Simulation summary

crystal  space group  theory  calculated largest energy gap near the Fermi level [eV]  calculated energy gap between occupied and unoccupied states [eV]  experimental value
KYGeS4  P21, monoclinic  DFT-HSE06  3.555  3.555  band gap = 3.15 eV